Computed values

Compound & Space group & System & Theory & Bulk elastic modulus [GPa] & experimental value \\
\hline
antifluorite potassium telluride & - & - & GGA-PBEsol & 15 & - \\
3R delafossite YCuO$_{2}$ & - & - & GGA-PBEsol & 128 & - \\
NaCl-type strontium telluride & - & under biaxial strain of -1.2% in the (110) plane & GGA-PBEsol & 38 & unstrained SrTe (Fm-3m): bulk modulus 40 GPa \\
rock-salt strontium selenide & Fm$\bar{3}$m, cubic & - & GGA-PBEsol & 46 & bulk modulus 43 GPa (rock-salt) \\
sodium hydride & Fm$\bar{3}$m, cubic & P = 6 GPa & GGA-PBEsol & 45 & NaH (NaCl, Fm-3m) at ambient pressure: bulk modulus 19 GPa \\
molybdenum phosphide & I4$_{1}$md, tetragonal & - & GGA-PBEsol & 239 & MoP (WC-type hexagonal, P-6m2): bulk modulus 213 GPa (powder, 300 K, high-pressure synchrotron XRD) \\
ScPt2 & Fd-3m & - & DFT-LDA & 218 & - \\
NiCuAl$_{2}$ & P4/mmm, tetragonal & - & GGA-PBEsol & 153 & - \\
Al$_{2}$ScInN$_{4}$ & R$\bar{3}$m, rhombohedral & - & GGA-PBEsol & 224 & - \\
MgHgS$_{2}$ & P$\bar{4}$m2, tetragonal & -1% uniaxial deformation along [001] & GGA-PBEsol & 58 & - \\
ScInN$_{2}$ & R3m, rhombohedral & - & GGA-PBEsol & 142 & - \\
CsCl-type ZrZn & - & - & PET-OMAD-S (machine-learned potential) & 111 & - \\
B1 sodium iodide & - & - & GGA-PBEsol & 17 & bulk modulus 15.1 GPa (rocksalt, 293 K) \\
BaAlSiH & P3m1, trigonal & - & GGA-PBEsol & 54 & - \\
B2 YZn & - & - & GGA-PBEsol & 67 & bulk modulus 64.2 GPa (single crystal, from single-crystal elastic constants) \\
B$_{4}$P$_{3}$N & Cm, monoclinic & - & GGA-PBEsol & 191 & - \\
B$_{2}$NP & P$\bar{4}$m2, tetragonal & -1% uniaxial deformation along [001] & GGA-PBEsol & 237 & - \\
Hf$_{2}$TiC$_{3}$ & P$\bar{3}$m1, trigonal & - & r²SCAN & 247 & - \\
hcp Mg & P63/mmc & - & GGA-PBEsol & 38 & bulk modulus 34.6 GPa (single crystal, from single-crystal elastic constants) \\
IrRh$_{3}$ & Pm$\bar{3}$m, cubic & - & PET-OMAD-S (machine-learned potential) & 297 & - \\
MgIn$_{2}$GeN$_{4}$ & I$\bar{4}$, tetragonal & - & PET-OMAD-S (machine-learned potential) & 141 & - \\
Ti$_{3}$HfCN$_{3}$ & P4mm, tetragonal & - & SevenNet-l3i5 (machine-learned potential) & 276 & - \\
AgAl & P-6m2 & - & GGA-PBEsol & 106 & - \\
potassium fluoride & Fm$\bar{3}$m, cubic & - & GGA-PBEsol & 35 & bulk modulus 30.7 GPa (298 K, compressibility) \\